DFT results

[SOGGA] Ba2SrIn2As2P2 [Cm]: formation energy referenced to the C2/m phases of Ba2SrIn2As4 and Ba2SrIn2P4 = 4.230 meV/atom
[PET-OMAD-S (machine-learned potential)] rock-salt TiN [Fm-3m]: aggregate compressional wave velocity VP = 9.546 km s⁻¹, transverse wave speed cT in a polycrystalline solid = 5.481 km s⁻¹, θD from elastic constants = 862.5 K; vs observed: longitudinal speed of sound 9.4 km/s (Brillouin scattering), transverse speed of sound 5.72 km/s (Brillouin scattering), Debye temperature 636 K (rock-salt (B1))
[SevenNet-l3i5 (machine-learned potential)] Co2ZnGe2 [P-3m1, no. 164], same cell size and shape as Co2SiGe2: lowest Γ-point phonon frequency excluding acoustic modes (imaginary reported as negative) = 140.6 cm-1
[r²SCAN] MgBiS2Br [C2/m, no. 12]: unit-cell parameter a = 12.76 Å, b-axis lattice constant = 3.929 Å, unit-cell parameter c = 9.614 Å, D_calc = 5.203 g/cc, mean NN distance = 2.596 Å, cell angle beta (conventional cell) = 91.40 °
[Stillinger-Weber (force field)] ordered Hg0.6Zn0.4Se [Imm2, no. 44]: lowest Γ-point phonon frequency excluding acoustic modes (imaginary reported as negative) = 40.57 cm-1
[GGA-PBEsol] LiScPtSi [F-43m, no. 216], -1% (001) biaxial strain: atomic volume = 14 Å^3/atom
[MACE-MPA-0 (machine-learned potential)] YP5 [P21/m, no. 11], uniaxially strained by +1.6% along [010], zero transverse strain (remark: without LO-TO splitting): highest optical phonon frequency at Γ = 366 cm-1
[HSEsol] TiNbPtAl3 [Amm2, no. 38]: atomic volume = 15 Å^3/atom
[optPBE-vdW] Ag2SnSTe2 [Cmc21, no. 36]: formation energy per atom = -0.2 eV atom⁻¹
[Hartree-Fock] Cs3WO3F3 [R3, no. 146]: atomic volume = 23 Å^3/atom
[HSE] TiIrGe [P-6m2, no. 187], ε_[0001] = +0.75%, uniaxial: calculated energy band gap = 0.0 eV; vs observed: unstrained TiIrGe (Pnma): band gap 0 eV (a metal, no gap)
[PET-OMat-S (machine-learned potential)] BAl3P2Sb2 [Cm, no. 8]: lowest Γ-point phonon frequency excluding acoustic modes (imaginary reported as negative) = 54.76 cm-1